Within PBEsol, ordered ZnS0.75Se0.25 (P3m1, No. 156) (+1.5% biaxial strain in the (11-20) plane) is found to have a calculated smallest direct gap of 1.343 eV.
Within PBE+D3(BJ), ordered In0.25Ga0.75Te0.5Se0.5 (P3m1, No. 156) (-2.4% biaxial strain in the (0001) plane, other dimensions held) (remark: without LO-TO splitting) is found to have a highest zone-center phonon of 300 cm⁻¹.
Within PBE0, ordered Sr0.5Ca0.5HfO3 (Fm-3m, No. 225) is found to have a calculated smallest direct gap of 6.062 eV.
Within PBEsol, ordered Sn0.5Si0.5O2 (P2, No. 3) (-1% biaxial strain in the (001) plane) is found to have a longest distance from O to its first shell of neighbours of 1.941 Å and a strain normal to the (001) plane of 0.532 %.
PbAl2ZrO6 (I-42m, No. 121) was studied in PBEsol, where its density equals 7.225 g/cm³, its mean distance to the nearest neighbour equals 1.994 Å, its lattice constant a equals 5.215 Å, its lattice constant c equals 7.578 Å and its mean distance from the Al site to its 6 nearest neighbours equals 1.916 Å.
Within PBE, CSi3 (R3m) is found to have a volume of 15 Å³ per atom.
KCoSe2 (C2/c, No. 15) was studied in PBEsol (remark: not the ground state; doubtful), where its magnetic moment equals 0.0 μB per atom.
Within PBEsol, strontium zirconate (SrZrO3) (P4/mbm, No. 127) is found to have a formation energy of -3.4 eV per atom. In experiments on SrZrO3 (Pnma), the formation enthalpy is -1767.3 kJ/mol (298 K).
Mn3Co3AsP2 (P-6, No. 174) was studied in PET-OMat-S (machine-learned potential), where its bulk modulus equals 162 GPa.
Within PBE0@PBE, barium diselenide (BaSe2) (I4/mmm, No. 139) is found to have a calculated smallest direct gap of 2.694 eV.
Within MACE-MPA-0 (machine-learned potential), NiCo2B (Pnma, No. 62) is found to have a bulk modulus of 232 GPa.
Within PBEsol, fluorite-type ScH2 (Fm-3m) is found to have a density of states within about 0.2 eV of the Fermi level of 0.233 states/eV per atom, a mean Fermi velocity of 5.661 10⁵ m/s, a Drude plasma energy (mean over directions) of 4.785 eV and a resistivity times mean free path, ρλ (mean over directions) of 12.40 10⁻¹⁶ Ω m².
Within WC, CoNi2B3 (C2/m) (at 6 GPa) is found to have a density of states within about 0.4 eV of the Fermi level of 0.362 states/eV per atom.
ordered In0.5AlGa0.5S3 (R3, No. 146) was studied in LDA, where its hole mass (harmonic mean over directions) equals 0.617 m_e.
Within HSE06, ordered BaZr0.5Ti0.5O3 (P4mm, No. 99) is found to have a calculated smallest direct gap of 3.319 eV.
Ba2SrTi3O9 (Cmmm, No. 65) (at 12 GPa) was studied in PBE+U (remark: doubtful), where its hole mass (harmonic mean over directions) equals 1.068 m_e.
ordered Hf0.5Zr0.5O2 (P-4m2, No. 115) (+3.38% shear strain between [110] and [001]) was studied in GW (G0W0@PBEsol), where its calculated smallest direct gap equals 6.062 eV.
Within r2SCAN, sodium aurate (NaAuO2) (C2/m, No. 12) (remark: doubtful) is found to have a hole mass (harmonic mean over directions) of 2.504 m_e.
Within PBE, cubic barium titanate is found to have a lattice constant a of 4.027 Å, a density of 5.929 g/cm³, a mean distance to the nearest neighbour of 2.180 Å and a shortest distance from Ti to another atom of 2.014 Å. As measured, it has a = 4.01 Å (cubic perovskite) and a density of 6.02 g/cm³ (cubic).
Within SCAN, PdNi (P-6m2, No. 187) (+0.75% biaxial strain in the (10-10) plane) (remark: doubtful: the cells may be in different spin or electronic states, so their differences needn't come from the stated change) is found to have a density of states within about 0.2 eV of the Fermi level of 1.147 states/eV per atom, a mean Fermi velocity of 2.773 10⁵ m/s, a spin polarisation near the Fermi level of -77.33 % and a largest spin moment on one atom of 0.981 μB.
Within PBE, a two-dimensional (2D) nanosheet of tin selenide (SnSe) (+2.4% biaxial strain in its plane) is found to have an energy relative to the unstrained cell of 6.979 meV/atom and a mean in-plane stress, positive in tension of 0.994 N/m.
Within SevenNet-l3i5 (machine-learned potential), zirconium germanate (ZrGeO4) (P2_1/m, No. 11) is found to have a bulk modulus of 89 GPa. In the lab, ZrGeO4 (I41/a) shows a bulk modulus of 238 GPa.
Within PBE, niobium digermanide (NbGe2) (I4/mmm, No. 139) is found to have a bulk modulus of 139 GPa.
Within PBEsol, CaCO3 (Ama2) is found to have a volume of 12 Å³ per atom. In experiments on it, the volume is 12.51 Å³/atom (293 K, diffraction).